First-principles data

Zn5S4Se (space group Imm2) by DFT-PBEsol => calculated minimum vertical band gap 1.756 eV
AgMgAuSn (space group F-43m) by DFT-r2SCAN => cell volume per atom 19.2 Å³/atom
Sr2CuO2Br2 (space group I4/mmm) by PBE+D3(BJ) => a-axis lattice constant 3.999 angstrom, c-axis length 17.05 angstrom, mass per unit volume 5.245 g/cm3, mean nearest-neighbor separation 2.480 angstrom, minimum distance from Sr to its nearest neighbors 2.613 angstrom, longest Sr–X distance (X = first-shell neighbor) 2.613 angstrom [observed: a = 3.991, c = 17.136 Å (single crystal, single-crystal X-ray diffraction)]
gallium phosphide (GaP) by DFT-r2SCAN => cell volume per atom 20.2 Å³/atom [observed: volume 20.24 Å³/atom (diffraction)]